Simulation summary

When ReTiBiNaO6 (#146) is calculated with hybrid DFT (HSE06), the calculated direct gap Eg^dir is 2.11 eV and the ρ_calc is 7.78 g/cm^3.
When ZnNi3Fe2 (#65) is calculated with DFT (r2SCAN), the calculated electronic band gap is 0.00 eV.
When ScLaN2 (#129) is calculated with DFT (r2SCAN), the net spin moment is 0.00 μB/atom.
We ran r2SCAN+DMFT at 600 K with a fixed double counting on ZrTa3Mn4 (Im-3m) (double counting: fixed, bands: r2scan, kelvin: 600) and found that its magnetic-ion character at the poorer band edge in DMFT, set to 0 if gapless or if a wide band determines the gap is 0.00 %.
When GeSiN2S (#166) is calculated with r2SCAN+rVV10, the calculated direct gap Eg^dir is 1.45 eV.
When Ga5K12Ge7H41 (#6) is calculated with DFT (r2SCAN), the ρ_calc is 2.22 g/cm^3, the formation energy with respect to competing phases is 1 meV atom⁻¹ and the E_coh per atom is 2.48 eV atom⁻¹.
When Cu2As2O7 (Fdd2) is calculated with r2SCAN+U+rVV10, the formation energy from the elements is -1.20 eV atom⁻¹.
When ReO2 (Pbcn) is calculated with hybrid DFT (HSE06), the calculated direct gap Eg^dir is 1.49 eV.
When Os3GdB2 (#191) is calculated with DFT (r2SCAN), the ρ_calc is 15.48 g/cm^3, the formation energy with respect to competing phases is 84 meV atom⁻¹, the E_coh per atom is 7.14 eV atom⁻¹ and the total density of states (TDOS) at EF is 0.53 per eV per atom.
We ran DFT (r2SCAN) on Ga2N (P2221) and found that its ρ_calc is 6.08 g/cm^3, its formation energy with respect to competing phases is 32 meV atom⁻¹, its E_coh per atom is 3.89 eV atom⁻¹ and its total density of states (TDOS) at EF is 0.10 per eV per atom.
We ran r2SCAN+rVV10 on VTi2TeSe4 (#12) and found that its maximum magnetic moment on an individual atom is 2.20 μB, its μ0M is 0.03 T, its abs((N_↑ − N_↓)/(N_↑ + N_↓)) at EF is 73 % and its energetic preference for ferromagnetism over the lowest-lying alternative ordering is -25 meV per magnetic atom.
We ran DFT (r2SCAN) on LiWSbO6 (P312) and found that its r2SCAN high-frequency relative permittivity is 4.18.
When SnPbCa2TeSe3 (#8) is calculated with r2SCAN+rVV10, the calculated electronic band gap is 0.51 eV.
When SnIn3Fe3CoO12 (#146) is calculated with r2SCAN+U, the maximum magnetic moment on an individual atom is 3.96 μB, the μ0M is 0.10 T and the energetic preference for ferromagnetism over the lowest-lying alternative ordering is -118 meV per magnetic atom.
When Mg14Cd4Ni3O21 (C2/m) is calculated with r2SCAN+U (remark: the magnetic order is undecided), the maximum magnetic moment on an individual atom is 1.68 μB, the μ0M is 0.17 T and the energetic preference for ferromagnetism over the lowest-lying alternative ordering is 0.0 meV per magnetic atom.
We ran DFT (r2SCAN) on La3BaAs3S (#123) and found that its ρ_calc is 5.52 g/cm^3, its formation energy with respect to competing phases is 114 meV atom⁻¹, its E_coh per atom is 5.05 eV atom⁻¹ and its total density of states (TDOS) at EF is 0.04 per eV per atom.
When CrFeNi2O5 (#12) is calculated with r2SCAN+U, the calculated electronic band gap is 1.84 eV.
We ran DFT (r2SCAN) on Ac5Rh2 (C2/c) and found that its formation energy from the elements is -0.50 eV atom⁻¹.
When CdMn2WO6 (R3) is calculated with r2SCAN+U+rVV10, the compression modulus is 145 GPa.
We ran DFT (r2SCAN) on AlFeNbLi (#216) and found that its formation energy from the elements is -0.14 eV atom⁻¹.
We ran DFT (r2SCAN) on NbNaO3 (#63) and found that its G is 60 GPa and its modulus of elasticity is 151 GPa.
We ran DFT (r2SCAN) on MgBe2C3N6 (#165) and found that its V/N is 11.4 Å^3/atom.
We ran DFT (r2SCAN) on Ca3LaGaSb4 (Cmc21) and found that its V/N is 31.3 Å^3/atom.
When Cr3O8 (#132) is calculated with r2SCAN+U, the V/N is 20.7 Å^3/atom.
We ran DFT (r2SCAN) on a Ti4HfN(11-1) slab (#15) and found that its surface energy γ is 2.27 J m⁻².
We ran r2SCAN+rVV10 on the (211) surface of Pb3YBiSe3 (Pm-3m) (remark: perhaps lowered by a distortion) and found that its surface energy γ is 0.30 J m⁻².
When Bi3AgLi8 (#193) is calculated with r2SCAN+rVV10, the compression modulus is 29 GPa.
We ran DFT (r2SCAN) on SnCl2 (#225) and found that its net spin moment is 0.00 μB/atom.
When MnSiN2 (#122) (double counting: fixed, bands: r2scan, kelvin: 600) is calculated with r2SCAN+DMFT at 600 K with a fixed double counting, paramagnetic, the paramagnetic DMFT band gap is 1.9 eV, the max. long-lived local moment mz (DMFT, PM phase) is 4.52 μB and the maximum instantaneous local moment along a single axis (DMFT) is 4.57 μB. Measurements on MnSiN2 (Pna21) find a band gap of 3.5 eV (powder, diffuse reflectance).
We ran r2SCAN+rVV10 on AlBi2O5 (#15) and found that its V/N is 14.4 Å^3/atom.
We ran r2SCAN+U+rVV10 on Fe2Cr2O9 (C2/m) and found that its maximum magnetic moment on an individual atom is 3.64 μB, its μ0M is 0.00 T and its energetic preference for ferromagnetism over the lowest-lying alternative ordering is -188 meV per magnetic atom.
We ran r2SCAN+rVV10 on BeSi2Sb2 (#36) and found that its ρ_calc is 4.39 g/cm^3, its formation energy with respect to competing phases is 60 meV atom⁻¹ and its E_coh per atom is 3.76 eV atom⁻¹.